Simulation summary

| compound | symmetry | case | functional | remark | result | experimental value |
|---|---|---|---|---|---|---|
| Ba(N3)2 | P21/m | - | r2SCAN | of the electrons alone, at long wavelengths | refractive index 1.71; birefringence 0.311 | - |
| wolframite-type MnMoO4 | - | - | PBE+U | of the electrons alone, at long wavelengths | refractive index 2.39; birefringence 0.252 | MnMoO4 (C2/m): refractive index = 2.11 (mean index, strongly birefringent) |
| hexagonal perovskite Ba3MgSb2O9 | - | at the r2SCAN+rVV10 geometry | r2SCAN | of the electrons alone, at long wavelengths | refractive index 1.92; birefringence 0.0279 | - |
| carobbiite (KF) | - | based on the r2SCAN crystal structure | r²SCAN with independent particles and r²SCAN's gap, at long wavelengths | - | refractive index 1.42; birefringence 0.000 | refractive index = 1.363 (cubic, at 589 nm, 298 K) |
| trirutile ZnTa2O6 | - | - | r2SCAN | of the electrons alone, at long wavelengths | refractive index 2.26; birefringence 0.0793 | - |
| tetragonal BaO2 | I4/mmm | - | PBE0 | of the electrons alone, at long wavelengths | refractive index 1.79; birefringence 0.0633 | refractive index = 1.775 (at 589 nm, middle principal value) |
| ErFeO3 | Pnma | - | HSEsol | of the electrons alone, at long wavelengths | refractive index 2.24; birefringence 0.0570 | - |
| Dy3Ga5O12 (dysprosium gallium oxide) | Ia-3d | - | BLYP | of the electrons alone, at long wavelengths | refractive index 2.04; birefringence 0.000 | - |
| rock salt LiH | - | based on the r2SCAN crystal structure | r²SCAN with independent particles and G0W0's gap, at 589 nm | - | refractive index 1.83; birefringence 0.000 | refractive index = 1.9847 (at 589.2 nm, 298 K, prism refraction) |
| NaCl-type RbI | - | - | revPBE+D3 | of the electrons alone, at long wavelengths | refractive index 1.65; birefringence 0.000 | refractive index = 1.68 (at 580 nm) |
| beta-GaS | - | - | PBE0 | of the electrons alone, at long wavelengths | refractive index 2.21; birefringence 0.506 | refractive index = 2.715 (at 633 nm) |
| Ba2ZnWO6 (barium zinc tungsten oxide) | Fm-3m | - | r2SCAN | of the electrons alone, at long wavelengths | refractive index 2.13 | - |
| hexagonal perovskite Ba5Nb4O15 | - | - | revPBE+D3 | of the electrons alone, at long wavelengths | refractive index 2.24; birefringence 0.142 | - |
| trigonal Se | - | - | PBEsol | of the electrons alone, at long wavelengths | refractive index 4.84; birefringence 1.01 | refractive index = 2.9 (hexagonal, at 4000 nm, in the basal plane), size of the birefringence = 1.04 (trigonal) |
| CsCl-type CsBr | - | - | HSEsol | of the electrons alone, at long wavelengths | refractive index 1.73; birefringence 0.000 | refractive index = 1.6984 (at 589.3 nm) |
| Bi1 I1 Te1 | P3m1 | - | PBE0 | of the electrons alone, at long wavelengths | refractive index 2.95; birefringence 0.972 | - |
| Nb1 O4 Sb1 | Pna21 | - | RPBE | of the electrons alone, at long wavelengths | refractive index 2.35; birefringence 0.0453 | refractive index = 2.42 (stibiocolumbite, at 589 nm, least principal value) |
| BaCoF4 | Cmc21 | - | revPBE | of the electrons alone, at long wavelengths | refractive index 1.64; birefringence 0.112 | - |
| cubic spinel ZnGa2O4 | - | - | LDA | of the electrons alone, at long wavelengths | refractive index 2.04; birefringence 0.000 | refractive index = 2.074 (spinel, single crystal, at 300 nm, ellipsometry) |
| β-Ga2O3 | - | using r2SCAN+D4 cell and atomic positions | r2SCAN | of the electrons alone, at long wavelengths | refractive index 1.94; birefringence 0.0321 | refractive index = 1.92 (at 589 nm) |
| Ba2YTaO6 (barium yttrium tantalum oxide) | Fm-3m | - | r²SCAN0 | of the electrons alone, at long wavelengths | refractive index 1.97; birefringence 0.000 | - |
| zinc blende AlSb | - | - | HSE06 | of the electrons alone, at long wavelengths | refractive index 3.16; birefringence 0.000 | refractive index = 3.4 (approximate) |
| scheelite-type BaMoO4 | I41/a | - | r²SCAN0 | of the electrons alone, at long wavelengths | refractive index 1.78; birefringence 0.00713 | - |
| chalcopyrite-type ZnSnP2 | - | - | HSEsol | of the electrons alone, at long wavelengths | refractive index 3.12; birefringence 0.00980 | - |
| scheelite-type PbWO4 | I41/a | - | r2SCAN | of the electrons alone, at long wavelengths | refractive index 2.13; birefringence 0.0607 | refractive index = 2.2 (at emission maximum, 420-425 nm), size of the birefringence = 0.08 (stolzite, at 589 nm) |
| santarosaite (CuB2O4) | - | - | B3LYP | of the electrons alone, at long wavelengths | refractive index 1.80; birefringence 0.0268 | refractive index = 1.75 (at 589 nm), size of the birefringence = 0.0031 (at 800 nm, 293 K, static birefringence at the 1.55 eV probe energy) |
| Bi2 O2 Se1 | I4/mmm | - | PBE+D3 | of the electrons alone, at long wavelengths | refractive index 3.55; birefringence 0.503 | - |
| beta-Mg2Si | - | based on the r2SCAN crystal structure | r²SCAN with independent particles and r²SCAN's gap, at long wavelengths | - | refractive index 3.66; birefringence 0.000 | refractive index = 4 (at 550 nm, approximate value) |
| scheelite-type CaMoO4 | - | - | PBE0 | of the electrons alone, at long wavelengths | refractive index 1.87; birefringence 2.87e-05 | refractive index = 1.974 (powellite, tetragonal, at 589 nm), size of the birefringence = 0.011 (powellite, at 589 nm) |
| YGG (Y3Ga5O12) | - | - | PBE | of the electrons alone, at long wavelengths | refractive index 2.04; birefringence 0.000 | refractive index = 1.91 (garnet, at 1060 nm) |
| rock salt SrO | Fm-3m | based on the r2SCAN crystal structure | r²SCAN with independent particles and HSE06's gap, at long wavelengths | - | refractive index 1.82; birefringence 0.000 | refractive index = 1.87 (at 589.3 nm, 293 K) |
| rock salt AgCl | - | - | PBE0 | of the electrons alone, at long wavelengths | refractive index 2.02; birefringence 0.000 | refractive index = 2.071 (chlorargyrite, at 589 nm) |